Simulation summary

With PET-OMAD-S (machine-learned potential), we obtain for B2 RuZr a bulk modulus of 184 GPa. Calculations on LiF [Fm-3m] (at 10 GPa) with DFT (PBE) yield a volume of 7.5 Å³/atom. In the lab, LiF (Fm-3m) at ambient pressure shows a volume of 8.17 Å³/atom (diffraction). With DFT (PBE), we obtain for ordered Hf$_{0.25}$Ti$_{0.75}$C [Pm$\bar{3}$m, cubic] a volume of 10.9 Å³/atom. With DFT (PBEsol), we obtain for Pd$_{5}$Ca [P6/mmm, hexagonal] a formation energy of -0.34 eV/atom. With GFN1-xTB (tight binding), we obtain for carbon [Fd$\bar{3}$m, cubic] (+1% biaxial strain parallel to (001)) an energy relative to the unstrained cell of 4.089 meV/atom and a mean in-plane stress, positive in tension of 11.61 GPa. With DFT (PBE), we obtain for AlGaLi [P6$_{3}$/mmc, hexagonal] (remark: doubtful: it includes the strain energy of another functional's geometry) a formation energy of -0.16 eV/atom. With PBEsol on HSE06 bands + spin-orbit coupling, we obtain for CuAu-ordered Ga$_{0.5}$Al$_{0.5}$N (+2.4% biaxial strain parallel to (001)) a hole mobility at 300 K (mean over directions) of 34.62 cm²/(V s), a hole mobility at 300 K (in the strained plane, on average) of 33.35 cm²/(V s) and a hole mobility at 300 K (normal to the strained plane) of 37.16 cm²/(V s). In experiments on Ga0.5Al0.5N (alloy, wurtzite, P63mc), the hole mobility is 2.7 cm²/(V s) (film, 2.2e+17 carriers per cm³, p-type, Mg-doped, on AlN/sapphire template). Calculations on Pt$_{2}$RhIr [P3m1, trigonal] with WC yield a density of states within about 0.2 eV of the Fermi level of 1.430 states/eV per atom and a mean Fermi velocity of 3.494 10⁵ m/s.